Simulation summary

compound & symmetry & case & experimental value & theory & volume [Å³/atom] \\
\hline
WMoSe4 & P-6m2 & +1% biaxial strain in the (0001) plane & - & PBE+D3(BJ) & 20.1 \\
HfSnS4 & P-3m1 & +2.4% (0001) biaxial strain & - & PBE+D3(BJ) & 22.9 \\
Zn2SSe & P3m1 & +1.5% (0001) biaxial strain & - & LDA & 20.6 \\
Co2NiCu & Cm & - & - & PBEsol & 10.6 \\
rock-salt zirconium mononitride & Fm-3m & +2% (001) biaxial strain & unstrained ZrN (Fm-3m): volume = 11.99 Å³/atom (diffraction) & LDA & 12.0 \\
SrCaTi2O6 & Cmmm & +1% biaxial strain in the (001) plane & - & PBE & 12.1 \\
HfZr3O8 & Pmm2 & +0.8% (100) biaxial strain & - & PBEsol & 11.1 \\
Pd2HgMgO4 & C2/m & - & - & MACE-MPA-0 (machine-learned potential) & 14.0 \\
CdZnS2 & P3m1 & - & - & PBEsol & 21.9 \\
ZnIn & Pm-3m & - & - & WC & 20.3 \\
cubic SrSnO3 & Pm-3m & - & SrSnO3 (Pnma): volume = 13.13 Å³/atom (diffraction) & rigid-ion Morse (force field) & 13.5 \\
HfTi3O8 & Pm & +1% (001) biaxial strain & - & PET-OMAD-S (machine-learned potential) & 17.5 \\
BaCaMg4P4 & P2/m & +2% biaxial strain in the (100) plane & - & MACE-MPA-0 (machine-learned potential) & 23.9 \\
CdPbSe2 & P4mm & - & - & LDA & 26.1 \\
RuCoCu4Al6 & P2/m & - & - & PW91 & 14.1 \\
Cd2Hg2SeTe3 & R3m & +1.5% (0001) biaxial strain & - & r²SCAN & 34.4 \\
BaFeO3 & Pm-3m & - & BaFeO3 (R3m): volume = 13.08 Å³/atom (293 K, diffraction) & LDA & 11.6 \\
VWO5 & I4mm & - & - & PBE & 16.9 \\
C54 titanium disilicide & Fddd & uniaxially strained by -1% along [001] & unstrained TiSi2 (Fddd): volume = 14.14 Å³/atom (diffraction) & PBE & 14.1 \\
spinel cadmium dichromium tetraoxide & Fd-3m & non-spin-polarized & CdCr2O4 (Fd-3m): volume = 11.34 Å³/atom (diffraction) & PBEsol & 10.9 \\
Pb2TiSnO6 & Pmm2 & uniaxially strained by +0.5% along [100] & - & MACE-MPA-0 (machine-learned potential) & 13.7 \\
ZnP2O6 (zinc metaphosphate) & Cc & +1% (001) biaxial strain & unstrained ZnP2O6 (Cc): volume = 13.17 Å³/atom (293 K, diffraction) & PET-OMAD-S+D3(BJ) (machine-learned potential) & 13.1 \\
Ag6InSn & P4/mmm & -1.5% (001) biaxial strain & - & PBEsol & 17.9 \\
AlIn5As6 & Cm & uniaxially strained by -3% along [010] & - & PBEsol & 26.8 \\
Cu8O2SeS & F-43m & -1% (001) biaxial strain & - & PET-OMat-S (machine-learned potential) & 16.9 \\
face-centered cubic platinum & - & under 3 GPa pressure & Pt (Fm-3m) at ambient pressure: volume = 15.09 Å³/atom (diffraction) & MEAM (force field) & 14.9 \\
Cu2GaAlS4 & I-4 & +1.5% (001) biaxial strain & - & PET-OMAD-S+D3(BJ) (machine-learned potential) & 17.8 \\
tetragonal zirconium oxide & - & - & volume = 11.16 Å³/atom (diffraction) & LDA & 10.8 \\
Sr2HfZrO6 & P4/mmm & - & - & r²SCAN & 14.1 \\
trigonal tellurium & - & - & volume = 33.77 Å³/atom (diffraction) & PET-OMat-S+D3(BJ) (machine-learned potential) & 32.7 \\
KNbSe3 & R3m & under 4.5 GPa pressure & - & PBE & 25.6 \\
W2MoSi6 & C222 & +2.4% (100) biaxial strain & - & PET-OMat-S (machine-learned potential) & 14.1 \\